{"formula": "L-SbOF", "sg": "Pnma", "xc": "r2SCAN+D4", "volume [Å³/atom]": 16.4, "lab value": "volume = 16.62 Å³/atom (diffraction)"}
{"formula": "Li₂IrN", "sg": "#164", "xc": "r²SCAN", "volume [Å³/atom]": 13.0}
{"formula": "Ti2FeC", "sg": "I4mm", "xc": "GGA-PBE", "volume [Å³/atom]": 12.0}
{"formula": "La₂PdAs₂", "sg": "#194", "xc": "r2SCAN+rVV10", "volume [Å³/atom]": 25.1}
{"formula": "Cs₃SbSe₄", "sg": "#36", "xc": "r2SCAN+rVV10", "volume [Å³/atom]": 40.0}
{"formula": "K₃BAs₂", "sg": "#167", "xc": "r2SCAN+rVV10", "volume [Å³/atom]": 32.3}
{"formula": "Mg₃(BO₃)₂ (trimagnesium diborate)", "sg": "#58", "xc": "r²SCAN", "volume [Å³/atom]": 9.3, "lab value": "volume = 9.29 Å³/atom (diffraction)"}
{"formula": "NaRuO₂", "sg": "#12", "xc": "r²SCAN", "volume [Å³/atom]": 10.8, "lab value": "NaRuO2 (R-3m): volume = 10.84 Å³/atom (diffraction)"}